Formula, Symmetry, System, Method, Remark, Result, expt.
Mg₃Y₂Au₂, Cmmm, -, rev-vdW-DF2, -, ΔHf -0.52 eV/atom, -
Tl₂HfSe₃, P2₁/m, "two-dimensional (2D) nanosheet, number of layers: 2", r²SCAN, -, E_vac − E_CBM 3.15 eV, -
Mo4Pd5Pt3, C2, -, EAM (force field), -, V/N 15.5 A^3/atom, -
LuIrAl, P6̄2m, -, PBEsol, -, ΔHf -0.91 eV/atom, -
MgNi2In, P63/mmc, "(10-10) surface, 11.1 Å film", LDA, -, work function 4.41 eV, -
LaC₈(101̄1), P6/mmm, thickness t = 9.5 Å, TM, doubtful: it includes the strain energy of another functional's geometry, surface energy 1.73 J/m2, -
Co₂AgCu(112̄0), R3m, thickness t = 7.8 Å, HSE06, "doubtful: the run may have ended in a false, metastable or unconverged electronic or spin state", magnetization M 1.00 μB per atom, -
Mo₅RuIrAl, Pmm2, -, r²SCAN, -, unit-cell parameter a 4.907 Å; b-axis lattice constant 4.933 Å; c 4.958 Å, -
double perovskite Ba₂YOsO₆, -, -, revPBE0, "not the ground state; doubtful: differences from other cells or methods may come from unequal k-meshes, smearings or other settings", max. atomic spin moment ms 1.698 Bohr magnetons, "ordered moment 1.65 μB (for Os, at 3.5 K, by neutron diffraction, on a powder)"
TaMo(100), C2/m, thickness t = 7.9 Å, r²SCAN, -, work function 3.89 eV, -
CaAg2SiSe4, I222, "(100) surface, 14.1 Å film", r²SCAN, "doubtful: the cells may differ in a second way, such as a distortion that only some of them made, so their differences needn't come from the stated change", theoretical Eg^dir 0.743 eV, -
MoCr(311), Fd3̄m, thickness t = 5.4 Å, r²SCAN, -, surface energy 3.41 J/m2, -
Y₃Zn₂Ga(112̄0), P3̄m1, thickness t = 10.0 Å, r²SCAN, -, surface energy 1.17 J/m2, -
Ru₂Ni₃Al₃Si₂, Amm2, -, r²SCAN, -, V/N 12.0 A^3/atom, -
HfRh₄Zn₂Al, P4/mmm, -, HSE06, -, electronic DOS in a window of about ±0.4 eV centered on the Fermi energy 0.188 states/eV per atom, -
manganese aluminum, P4/mmm, "point defect Hg_Al, 1/16 substitution", SevenNet-l3i5 (machine-learned potential), -, substitutional energy 1.59 eV, -
TiNi₂Si₆(101̄0), P3̄m1, thickness t = 12.8 Å, HSEsol, -, work function 4.96 eV, -
ZnPbSe₂, P4/mmm, -, r²SCAN, -, V/N 24.6 A^3/atom, -
SrCaAg₃, Cmcm, "point defect Hf_Ca, 1/6 substitution", PBEsol, -, substitutional energy 1.35 eV, -
Pb₄SnTe₅(100), I4/mmm, thickness t = 9.1 Å, HSEsol, -, theoretical Eg 1.05 eV, "Pb0.8Sn0.2Te (alloy, Fm-3m): band gap 0.21 eV (300 K, p-type, electrolyte contact, near-surface region, capacitance-voltage extrapolation)"
MgRh6SiAs3, P-6m2, "neutral Mg-on-As antisite, 33-atom cell", SG4, -, electronic DOS in a window of about ±0.4 eV centered on the Fermi energy 0.459 states/eV per atom, -
Fe2B, I4/mcm, "(100) surface, 7.5 Å film", PBEsol, -, surface energy 3.75 J/m2, -
TaAu₂Cu(110), P4mm, thickness t = 4.1 Å, r²SCAN, -, surface energy 1.61 J/m2, -
Y₂SbO₂, Fmmm, -, MACE-MPA-0 (machine-learned potential), -, V/N 19.9 A^3/atom, -